Simulation summary

PET-OMat-S (machine-learned potential) gives Ti2ZrSi2Ge in Cmmm (under uniaxial strain of -0.75% in the [100] direction) a volume of 16.4 Å³ per atom. PBEsol gives AlV3C2 in P6_3/mmc a theoretical density of 5.281 g/cm3, a mean distance to the closest neighbouring atom of 2.119 Å, a lattice parameter along the a axis of 2.886 Å, a lattice parameter c of 17.77 Å and a mean radius of the first coordination shell around the vanadium site of 2.025 Å. PBEsol gives AlGaSc2O6 in R3 an electron effective mass of 0.61 m0. PBE predicts that Pd2Mn in Pnma (under uniaxial strain of +1.5% in the [001] direction) has a net spin moment of 0.00 μB/atom. PBE gives LiScFe2O4 in P4/mmm a volume of 10.2 Å³ per atom. PBEsol predicts that MoVTiN3 in P3m1 (pressurized to 6 GPa) has a mean density of states in a window of roughly ±0.2 eV centred on EF of 0.490 states/eV per atom. PET-OMat-S (machine-learned potential) predicts that MoWSe3S in P3m1 (remark: doubtful: it includes the strain energy of another functional's geometry) has a ΔEf of -0.64 eV/atom. PBE predicts that paraelectric NbLiO3 has a volume of 10.9 Å³ per atom. When it is measured, the volume is 10.29 Å³/atom (diffraction).